| crystal | symmetry | method | remark | result | observed |
|---|---|---|---|---|---|
| GaSb | R3̄m | r2SCAN | - | GH 32.05 GPa; Hill Young's modulus EH 79.58 GPa; energy relative to zinc blende 83.95 meV per atom; Poisson's ratio from the Hill-averaged bulk and shear moduli 0.242; hardness (Vickers, empirical estimate) 4.839 GPa | GaSb (F-43m): Poisson's ratio = 0.248 (isotropic average of measured elastic constants), Knoop hardness = 4.41 GPa; GaSb (cubic, F-43m): Young's modulus = 76 GPa (298 K); GaSb (phase not stated): shear modulus = 34.2 GPa (isotropic average) |
| MgZnAl₄O₈ | R3m | PBEsol | - | GH 106.7 GPa; Hill Young's modulus EH 271.3 GPa; elastic stiffness constant C11 367.8 GPa; elastic stiffness constant C12 123.8 GPa; elastic stiffness constant C13 105.0 GPa | - |
| Al₄NPAs₂ | P4̄m2 | PET-OMAD-S (machine-learned potential) | - | GH 44.43 GPa; Hill Young's modulus EH 114.2 GPa; elastic stiffness constant C11 157.5 GPa; elastic stiffness constant C12 50.59 GPa; elastic stiffness constant C13 68.37 GPa; elastic stiffness constant C33 112.1 GPa | - |
| Na₈SeO₃ | Pm3̄m | PBEsol | - | GH 20.67 GPa; Hill Young's modulus EH 52.54 GPa; maximum phonon frequency at Γ (simulation cell) 325.3 cm⁻¹; Poisson's ratio from the Hill-averaged bulk and shear moduli 0.271; polycrystalline longitudinal elastic wave velocity vl 5.090 km/s; polycrystalline shear wave velocity 2.854 km/s | - |
| Ba₂Cr₂OSe₂F₂ | I4/mmm | SevenNet-l3i5 (machine-learned potential) | not the ground state | GH 25.70 GPa; Hill Young's modulus EH 69.22 GPa; elastic stiffness constant C11 140.3 GPa; elastic stiffness constant C12 66.69 GPa; elastic stiffness constant C13 51.32 GPa; elastic stiffness constant C33 86.36 GPa | - |
| SrCa₃Zn₂ | P4/mmm | PET-OMAD-S (machine-learned potential) | - | GH 16.51 GPa; Hill Young's modulus EH 40.20 GPa; elastic stiffness constant C11 49.77 GPa; elastic stiffness constant C12 9.95 GPa; elastic stiffness constant C13 14.22 GPa; elastic stiffness constant C33 37.98 GPa | - |
| La2Ge2Te | R-3m | PET-OMat-S (machine-learned potential) | - | GH 15.46 GPa; Hill Young's modulus EH 42.30 GPa; elastic stiffness constant C11 73.78 GPa; elastic stiffness constant C12 49.13 GPa; elastic stiffness constant C13 36.63 GPa; elastic stiffness constant C33 86.94 GPa | - |
| Zr₆InZn | Pm3̄ | SevenNet-l3i5 (machine-learned potential) | - | GH 23.80 GPa; Hill Young's modulus EH 65.09 GPa; elastic stiffness constant C11 132.2 GPa; elastic stiffness constant C12 56.51 GPa; elastic stiffness constant C44 17.30 GPa; Poisson's ratio from the Hill-averaged bulk and shear moduli 0.367 | - |